Formula; Space group; System; Functional; Remark; Magnetic moment [μB/atom]; lab value
hexagonal YCo₄B; #191; -; LAK; -; 0.91; saturation moment per atom 0.45 μB (4.2 K, magnetization isotherms up to 9 T)
Fe2V2O7; Fdd2; -; PBE+U; -; 0.73; -
Ta3Co8Al; R3m; at 15 GPa; DFT (PBE); -; 0.16; -
cubic NiFe; #221; -; SCAN; -; 1.89; Fe0.5Ni0.5 (alloy, Fm-3m): saturation moment per atom 1.65 μB (magnetisation)
tetragonal Mg₁₄CuMnO₁₆; #123; -0.8% biaxial strain in the (001) plane; rVV10; doubtful; 0.14; -
monoclinic Ag₂NiV₃O₁₀; #6; -; DFT (r2SCAN); -; 0.13; -
orthorhombic CrNbSe₄; #65; on the lattice of CrNbS4; DFT (PBE); -; 0.33; -
PtNi; R-3m; -; DFT (PBEsol); -; 0.50; Ni0.5Pt0.5 (alloy, Fm-3m): saturation moment per atom 0.22 μB (average moment per atom)